Benchmark for CaPd2Al3 (P6/mmm)

### Volume
| source | value | notes |
|---|---|---|
| PBE | 18.23 Å³/atom | calculated |
| r²SCAN | 17.87 Å³/atom | calculated |
| lab | 17.88 Å³/atom | 293 K, diffraction |